First-principles data

formula, space group, system, experiment, functional, remark, calculated energy gap [eV]
ZrIn2I6, "R-3, no. 148", "isolated sheet, thickness of 3 layers", -, HSE, -, 1.96
IrMn5 (10-10) surface, "P-62m, no. 189", 7.6 Å thick film, -, HISS, -, 0.00
V2Nb2Sr5O15, "P3m1, no. 156", -, -, r²SCANh, -, 2.72
TeP2O6F2, P-3, -, -, HSE06+D3, -, 5.14
Cu2Ca2AsSb (11-20) surface, "P-6m2, no. 187", 8.6 Å thick film, -, HSE, -, 1.24
HgMoNi2, P4/mmm, -, -, SG4, -, 0.00
SrTe3, "P-42_1m, no. 113", -, -, HSE, -, 1.27
Zn3CdMgTe5, -, "(010)-oriented slab, approximately 9 Å thick, indexed in the unit cell of the ordered structure", -, HSE, -, 2.78
MgCd2Se3, Imm2, -, -, HSEsol, -, 2.00
BiSnNi, -, "(11-20)-oriented slab, approximately 8 Å thick, indexed in the ordered unit cell, with Sb on the outermost Sn sites", -, HISS, -, 0.00
AlZn2PdY4, -, "(10-10)-oriented slab, approx. thickness: 7 Å, orientation: {211} (parent cubic basis), substitution: In for outermost Al", -, r²SCAN, -, 0.00
NiCo4Ru (010) surface, "Amm2, no. 38", 3.8 Å thick film, -, HSE, -, 0.00
In3Ag7 (100) surface, "C2/m, no. 12", 14.6 Å thick film, -, HISS, -, 0.00
NbScO4 (010) surface, "C2/c, no. 15", 15.7 Å thick film, "NbScO4 (P2/c): optical gap 4.8 eV (from a fit with excitons, not a Tauc plot, at room temperature, by diffuse reflectance, on a powder)", HISS, "doubtful: the cells may differ in a second way, such as a distortion that only some of them made, so their differences needn't come from the stated change", 5.74
D019 SnTi3 (10-11) surface, "P6_3/mmc, no. 194", 10.3 Å thick film, -, r²SCAN+SOC, -, 0.00
NbSeSI2, P-1, -, -, optB88-vdW, -, 1.35